Calculated properties

| Compound | Space group | Case | Method | Remark | Result | measured |
|---|---|---|---|---|---|---|
| GaAlO3 | Pmn21 | (100) surface, 6.1 Å film | GGA-PBEsol | doubtful: the cells may differ in a second way, such as a distortion that only some of them made, so their differences needn't come from the stated change | theoretical minimum direct band gap 2.868 eV | GaAlO3 (alloy, R-3c): band gap = 6.45 eV (film, XPS energy-loss onset) |
| Si₃C | P3m1 | neutral V_Si (site 8 of 9), 36-atom cell, C-rich growth conditions | GGA-PBE | - | energy of formation -0.07 eV | - |
| Mg₂ZnCl₆ | C2/m | - | PET-OMat-S+D3(BJ) (machine-learned potential) | - | average volume per atom 21.8 Å³/atom | - |
| SrBi2O6 | P-31m | - | vdW-DF-cx | - | theoretical minimum direct band gap 1.648 eV | - |
| ordered Zr₀.₅Ti₀.₅O₂ | I4₁/a | (001) slab, film thickness 10.4 Å | GGA-PBEsol | - | electron affinity (EA) 4.31 eV | - |
| KLaTiO4 | P4/nmm | (100) surface, 3.8 Å film | r²SCAN+rVV10 | - | surface energy 0.95 J m⁻² | - |
| ordered Al₁.₅In₀.₅O₃ | R3 | - | r²SCAN | - | me* 0.40 m_e | - |
| CoNiCu | P3m1 | - | GGA-PBEsol | - | heat of formation 0.06 eV/atom | - |
| cuprite-type argentous oxide | - | (111) slab, film thickness 8.3 Å | GGA-PBE | - | surface energy 0.48 J m⁻² | - |
| rhombohedral molybdenum(IV) sulfide | - | atomically thin sheet, 2 ML | PBE+D2 | doubtful | electron affinity (EA) 4.15 eV | MoS2 (P63/mmc): electron affinity = 4 eV |
| CoNiGeSi | Pmc2₁ | - | MACE-MPA-0 (machine-learned potential) | - | average volume per atom 12.6 Å³/atom | - |
| BiSb₃Te₆ | Cm | atomically thin sheet, 1 ML | HSE | - | theoretical minimum direct band gap 1.272 eV | bulk BiSb3Te6 (alloy, R-3m): band gap = 0.17 eV (FTIR absorption edge) |